DFT results

[hybrid DFT (HSE06)] brannerite-type ZnV2O6 (C2/m): calculated bandgap energy = 3.63 eV [experiment: band gap = 2.09 eV (powder, diffuse reflectance)]
[hybrid DFT (HSE06)] Ru₂ZnAl₃(101) (P4/mmm), 8.7 Å thick film: calculated bandgap energy = 0.00 eV
[hybrid DFT (HSE06)] Hg₅Se₂Te₃(100) (I4̄m2), 6.8 Å thick film: calculated bandgap energy = 1.16 eV
[DFT (r2SCAN)] RbTlI₂ (R3̄m): calculated bandgap energy = 3.51 eV
[DFT (r2SCAN)] Sm₂Fe₂O₃Se₂(100) (I4/mmm), 3.9 Å thick film: calculated bandgap energy = 0.00 eV
[HSE06+D3] GaSeF (Pnnm), nanosheet, layer number N = 1: calculated bandgap energy = 4.20 eV
[M06-SX] TaNbPt₂Si₂ (Pmn2₁): calculated bandgap energy = 0.00 eV
[r²SCAN-L] Ba₂CaF₆(010) (Immm), 11.9 Å thick film: calculated bandgap energy = 3.58 eV